DFT results

Within r²SCAN, Li14Mn2O9 [P-3] (+1% biaxial strain in the (0001) plane) is found to have a V/N of 9.4 A^3/atom.
MnFe2Si [Fm-3m] (+3% biaxial strain in the (001) plane, other dimensions held) was studied in MS-B86bl, where its magnetic moment equals 0.75 μ_B/atom. Measurements on unstrained MnFe2Si (Fm-3m) find a saturation moment per atom of 0.4625 μB (2 K, spontaneous magnetization).
PdIn6 [P4/mmm] was studied in r²SCAN, where its formation energy per atom equals -0.15 eV/atom.
Within r²SCAN, Na2LiCoH6 [P-3m1] is found to have a theoretical energy band gap of 2.33 eV.
Within HISS, C14H12F12I2N2 [P-1] (at 4 gigapascals) is found to have a theoretical E_g (direct) of 5.566 eV.
Within r2SCAN+D3(BJ), C14H24Si2 [C2/m] (remark: doubtful) is found to have an electron effective mass of 2.68 m_0.
Ca2Ta2O7 [Fd-3m] was studied in MVS, where its theoretical E_g (direct) equals 3.027 eV.
Within vdW-DF-cx, CaLaCd [I4mm] is found to have a V/N of 30.9 A^3/atom.
Within r²SCAN, Li2LaSi2 [P4/mmm] is found to have a V/N of 20.7 A^3/atom.
Ti4CuAl5 [P4/mmm] was studied in MACE-MPA-0 (machine-learned potential), where its lowest zone-center optical phonon frequency (negative if imaginary) equals 78.79 1/cm.
Y4RuNi3 [I4/mmm] (+1.5% biaxial strain in the (001) plane) was studied in SevenNet-0 (machine-learned potential), where its E_strained − E_unstrained equals 3.915 meV atom⁻¹ and its mean biaxial stress (tension positive) equals 2.143 GPa.
Sc6GeTe3Se2 [C2/m] was studied in r²SCAN, where its Debye temperature (elastic) equals 342.9 K.
Within HSE06, LuCuSn2 [P4/nmm] (remark: doubtful) is found to have a DOS within ~0.2 eV of E_F of 0.313 states/eV per atom.
Within HSEsol, Rh4P4Se3S [R3] is found to have a theoretical E_g (direct) of 2.203 eV.
Within MACE-MPA-0 (machine-learned potential), BeCd3S2Te2 [R3m] is found to have a lowest zone-center optical phonon frequency (negative if imaginary) of 25.47 1/cm.
Within mBEEF, ZrBi [P213] is found to have a DOS within ~0.2 eV of E_F of 0.473 states/eV per atom.
Within PBEsol, Zn5S2Se2Te [P-1] is found to have a V/N of 18.7 A^3/atom.
Within r²SCAN, Si8C2SnGe5 [Fmm2] is found to have a V/N of 18.7 A^3/atom.
Within r2SCAN+SOC, AgFeRh4Al2 [P4/mmm] is found to have a magnetic moment of 0.60 μ_B/atom.
Within PET-OMat-S (machine-learned potential), Nb2MoNi [Fm-3m] is found to have a bulk modulus K of 183 GPa.
Within MS1, YScTl2Se4 [P2/m] is found to have a V/N of 28.1 A^3/atom.
SrCd3Ga2 [P6/mmm] was studied in PBEsol, where its V/N equals 23.0 A^3/atom.
RbYIn2Br6 [R3] (cell parameters taken from RbYIn2Cl6) was studied in evGW0@r2SCAN, where its theoretical E_g (direct) equals 5.112 eV.
Zr2Ni7 [C2/m] was studied in MACE-MPA-0 (machine-learned potential), where its formation energy per atom equals -0.43 eV/atom. In the lab, it shows a formation enthalpy of -413.4 kJ/mol (powder, calorimetry).